Simulation summary

compound; space group; theory; result; expt.
Cs₂PbBr₂Cl₄; I4/mmm, tetragonal; r²SCAN; electronic permittivity by r2SCAN 3.46; -
cesium bismuth indium fluoride Cs₂BiInF₆; C2/m, monoclinic; HSE; theoretical least direct gap 1.99 eV; -
CoNiAl; P-3m1; r²SCAN; "largest atomic moment 2.03 μB; magnetisation 0.00 T; size of the spin polarisation at Fermi level 0.0 %"; -
KBH₄; P4/nmm, tetragonal; GGA-PBE; volume 12.1 Å³/atom; KBH4 (P42/nmc): volume = 12.01 Å³/atom (diffraction)
Gd-Ni compound GdNi₅; F4̄3m, cubic; r²SCAN; magnetic moment 0.76 μB/atom; GdNi5 (CaCu5 type, P6/mmm): saturation moment per atom = 1.02 μB (1.4 K)
Sr(N₃)₂; C2/c, monoclinic; r²SCAN; formation energy -0.19 eV/atom; Sr(N3)2 (Fddd): formation enthalpy = 1.7 kcal/mol, or 0.0105 eV/atom
lutetium bismuth fluoride LuBiF₆; P2₁/m, monoclinic; HSE; theoretical band gap 6.73 eV; -
Cs₇Co₂O₆(O₂)₂; Cm, monoclinic; r2SCAN+U; theoretical band gap 0.87 eV; -